Calculated properties

1. alpha-LiAlO2: GW (G₀W₀@PBE) theoretical direct gap E_g,dir 9.010 eV
2. orthorhombic Ta2O5 (Cmmm, no. 65): HSE03 theoretical direct gap E_g,dir 4.001 eV; vs experimental value: Ta2O5 (Amm2): band gap 4.0 eV (powder, diffuse reflectance)